Computed values

Al2Ga2PSb3 in Pm was studied in PBEsol (remark: without LO-TO splitting), where its highest optical phonon frequency at Γ equals 400 1/cm.
GaSc4N5 in I4/m was studied in PET-OMat-S (machine-learned potential) (remark: without LO-TO splitting), where its highest optical phonon frequency at Γ equals 553 1/cm.
Within PBEsol, Ga2AlN3 in Imm2 (remark: without LO-TO splitting) is found to have a highest optical phonon frequency at Γ of 698 1/cm.
1T-SnSe2 in P-3m1 (-1.5% uniaxial strain along [1-100]) was studied in SevenNet-0+D3(BJ) (machine-learned potential) (remark: without LO-TO splitting), where its highest optical phonon frequency at Γ equals 198 1/cm.
Li2AgSb in Cmcm (+2.4% biaxial strain in the (001) plane, other dimensions held) was studied in PET-MAD-S 1.6 (machine-learned potential) (remark: without LO-TO splitting), where its highest optical phonon frequency at Γ equals 315 1/cm.
Within EAM (force field), FeCo2Pt in Pmm2 (remark: without LO-TO splitting) is found to have a highest optical phonon frequency at Γ of 303 1/cm.
Within PBEsol, zinc metastannate (ZnSnO3) in C2/m (remark: without LO-TO splitting) is found to have a highest optical phonon frequency at Γ of 664 1/cm.
Within PBE, a sheet of Bi2Se3 (remark: without LO-TO splitting) is found to have a highest optical phonon frequency at Γ of 175 1/cm.
BaPbSn2O6 in Pmm2 was studied in MACE-MPA-0 (machine-learned potential) (remark: without LO-TO splitting), where its highest optical phonon frequency at Γ equals 622 1/cm.
Within MEAM (force field), MnFe2Ni3 in P4/mmm (remark: without LO-TO splitting) is found to have a highest optical phonon frequency at Γ of 267 1/cm.
carbon (C) in Ia-3 was studied in GFN1-xTB (tight binding) (remark: without LO-TO splitting), where its highest optical phonon frequency at Γ equals 1352 1/cm. As measured, C (diamond, Fd-3m) has a highest zone-centre phonon of 1332 cm⁻¹ (single crystal, Raman).
B2 PdMg (+1% uniaxial strain along [001]) was studied in r²SCAN (remark: without LO-TO splitting), where its highest optical phonon frequency at Γ equals 247 1/cm.
Within PET-OMAD-S (machine-learned potential), Zr2Sr2As3Cl3 in Amm2 (remark: without LO-TO splitting) is found to have a highest optical phonon frequency at Γ of 295 1/cm.
TiHf4N5 in R-3m was studied in SevenNet-l3i5 (machine-learned potential) (remark: without LO-TO splitting), where its highest optical phonon frequency at Γ equals 532 1/cm.
Within MACE-MPA-0 (machine-learned potential), FeCoMn2Ge2 in P-6m2 (remark: without LO-TO splitting) is found to have a highest optical phonon frequency at Γ of 259 1/cm.
Within GFN1-xTB (tight binding), anatase titania in I41/amd (+2% biaxial strain in the (001) plane) (remark: without LO-TO splitting) is found to have a highest optical phonon frequency at Γ of 496 1/cm. Experiment gives unstrained TiO2 (anatase, I41/amd) a highest zone-centre phonon of 639 cm⁻¹ (powder, Raman).
Within PET-OMAD-S (machine-learned potential), K2TaPO6 in Fm-3m (remark: without LO-TO splitting) is found to have a highest optical phonon frequency at Γ of 873 1/cm.
Within PET-OMat-S (machine-learned potential), half-Heusler yttrium platinum antimonide (+2% biaxial strain in the (001) plane) (remark: without LO-TO splitting) is found to have a highest optical phonon frequency at Γ of 178 1/cm.
Within CHGNet 0.3.0 (machine-learned potential), InBiFe2O6 in R3 (remark: without LO-TO splitting) is found to have a highest optical phonon frequency at Γ of 544 1/cm.
Al12WNbTa2 in Pmmm was studied in PET-MAD-S 1.6 (machine-learned potential) (remark: without LO-TO splitting), where its highest optical phonon frequency at Γ equals 374 1/cm.
ε-iron monosilicide in P213 (+2.4% uniaxial strain along [001]) was studied in revPBE (remark: without LO-TO splitting), where its highest optical phonon frequency at Γ equals 464 1/cm. As measured, unstrained FeSi (cubic B20, P213) has a highest zone-centre phonon of 454 cm⁻¹ (single crystal, 4 K, far-infrared reflectivity).
RuZrN2 in R-3m was studied in PBEsol (remark: without LO-TO splitting), where its highest optical phonon frequency at Γ equals 601 1/cm.
Within r²SCAN, FeTi in Pm-3m (remark: without LO-TO splitting) is found to have a highest optical phonon frequency at Γ of 259 1/cm.
GeSi4C5 in I-4m2 was studied in GFN1-xTB (tight binding) (remark: without LO-TO splitting), where its highest optical phonon frequency at Γ equals 754 1/cm.